NiAs-type TiAs (P63/mmc); r²SCAN; lattice constant a 3.670 Å; lattice constant c 6.041 Å; density 5.786 g/cm³; mean distance to the nearest neighbour 2.602 Å; shortest distance from Ti to its first shell of neighbours 2.602 Å; longest distance from Ti to its first shell of neighbours 2.602 Å [observed: a = 3.64, c = 6.15 Å (β, NiAs type)]
NbNiSi (F-43m); revPBE (remark: without LO-TO splitting); highest zone-center phonon 292 cm-1
Ti7TaSiC3 (Cm); PET-OMAD-S (machine-learned potential) (remark: without LO-TO splitting); highest zone-center phonon 677 cm-1
Rh2Sb (Fm-3m); LDA; volume 17.3 Å³/atom [observed: Rh2Sb (Pnma): volume = 15.89 Å³/atom (diffraction)]
ordered Ge0.25Si0.75 (P2_1/m), at 1.5 GPa; GFN1-xTB (tight binding) (remark: doubtful: the gap is so narrow that the bands may be crossed or inverted); computed band gap 0.06 eV
gamma-GaSe (R3m), -1% biaxial strain in the (0001) plane; PBE+D3(BJ); electron effective mass 0.12 m_e [observed: unstrained GaSe (phase not stated): electron mass = 0.17 m_e (in the basal plane, direct-gap conduction band minimum)]
Mg2Pt3O8 (R-3m), +3% biaxial strain in the (10-10) plane; PBEsol; lattice constant c 14.95 Å; density 8.005 g/cm³; mean distance to the nearest neighbour 2.042 Å; shortest distance from O to its first shell of neighbours 2.000 Å; longest distance from O to its first shell of neighbours 2.265 Å; strain normal to the (10-10) plane -2.167 %
Nb2CAs MAX phase (P63/mmc), +2.4% biaxial strain in the (0001) plane, other dimensions held; PBEsol; density of states within about 0.2 eV of the Fermi level 0.351 states/eV per atom; energy relative to the unstrained cell 22.70 meV/atom; mean in-plane stress, positive in tension 10.43 GPa
TiCuAl2 (Imm2), +1.5% uniaxial strain along [010]; EAM (force field) (remark: doubtful: it relaxed to a cell whose proportions differ from the given one's by over 8%); volume 16.1 Å³/atom
BaPbHf2O6 (P4/mmm), +5.4% shear strain between [100] and [001]; HSE06@PBE; computed smallest direct gap 4.825 eV
eulytine (Bi4Si3O12), -0.8% uniaxial strain along [001]; PET-MAD-S 1.6 (machine-learned potential); energy relative to the unstrained cell 0.395 meV/atom; uniaxial stress, positive in tension -1.078 GPa
InYAl2N4 (P-42m), +0.5% biaxial strain in the (110) plane; HSE06@PBE; computed smallest direct gap 2.920 eV